First-principles data

At the optB86b-vdW level, Ta$_{2}$Nb$_{2}$CN (#156) shows a volume of 13.7 Å³ per atom. At the MACE-MPA-0 (machine-learned potential) level, Ti$_{2}$GaO (#160) shows a volume of 12.8 Å³ per atom. According to r2SCAN+D3(BJ)+SOC, InTaO$_{4}$ (#30) has a volume of 12.0 Å³ per atom. Experimentally, InTaO4 (P2/c) has a volume of 11.98 Å³/atom (diffraction). According to PBEsol, SiGe (Imm2) has a volume of 22.5 Å³ per atom.